Calculated properties

## In$_2$GaB$_5$N$_8$ (space group Pm)
PBEsol results
remark: doubtful
directionally averaged hole effective mass (harmonic mean): 1.002 mₑ

## spinel Hf$_3$N$_4$, V$_{\mathrm{Hf}}^{0}$ defect (6-fold site), 28-atom cell, N-rich
PBEsol results
remark: doubtful
formation enthalpy: 7.58 eV

## ordered Ga$_{1.5}$Al$_{0.5}$O$_3$ (space group Cm), V$_{\mathrm{O}}^{0}$ defect (site 5 of 6), 30-atom cell
HSE06@PBE results
calculated largest energy gap near the Fermi level: 3.389 eV
calculated energy gap between occupied and unoccupied states: 3.389 eV
lab value: Ga1.5Al0.5O3 (alloy, monoclinic beta, C2/m): band gap = 5.15 eV (film, XPS energy loss onset)

## Cr$_2$Nb$_2$CN(010) surface (space group P2$_1$/m), 6.1 Å film
MACE-MPA-0 (machine-learned potential) results
surface energy: 2.66 J/m2